{"compound": "MnPdNi2", "space_group": "P4/mmm", "method": "PET-OMat-S (machine-learned potential)", "remark": "without LO-TO splitting", "highest optical phonon frequency at Γ [1/cm]": 257}
{"compound": "RuB", "space_group": "P-6m2", "system": "+1.2% biaxial strain in the (11-20) plane", "method": "r²SCAN", "min. optical phonon freq. at Γ (imag. as negative) [1/cm]": 508.5}
{"compound": "ScGaAl3N5", "space_group": "Imm2", "method": "LDA", "formation energy from the elements [eV per atom]": -1.57}
{"compound": "aluminum monosulfide", "space_group": "P6_3/mmc", "system": "at 6 GPa", "method": "DD-RSH-CAM", "calculated band gap Eg [eV]": 2.17}
{"compound": "hafnium nitride iodide", "space_group": "P4/nmm", "method": "HSE06+D3(BJ)", "calculated band gap Eg [eV]": 2.83}
{"compound": "Sc3Sb", "space_group": "Pm-3n", "method": "PET-MAD-S 1.6 (machine-learned potential)", "incompressibility [GPa]": 65}
{"compound": "SnGe7", "space_group": "I-42m", "method": "r²SCAN", "min. optical phonon freq. at Γ (imag. as negative) [1/cm]": 73.25, "lattice thermal conductivity at room temperature, averaged over x, y and z [W/mK]": 29.80, "basal-plane (⊥ c) lattice thermal conductivity at room temperature [W/mK]": 30.21, "c-axis lattice thermal conductivity at room temperature [W/mK]": 28.97, "directionally averaged lattice thermal conductivity at room temperature without isotope scattering [W/mK]": 32.63, "lab value": "Ge0.875Sn0.125 (alloy, Fd-3m): thermal conductivity = 5.2 W/(m K) (film, 700 nm, 295 K, Raman thermometry)"}
{"compound": "SnGe3", "space_group": "Cmcm", "method": "revTPSS", "density of states within about 0.2 eV of the Fermi energy [states/eV per atom]": 0.036}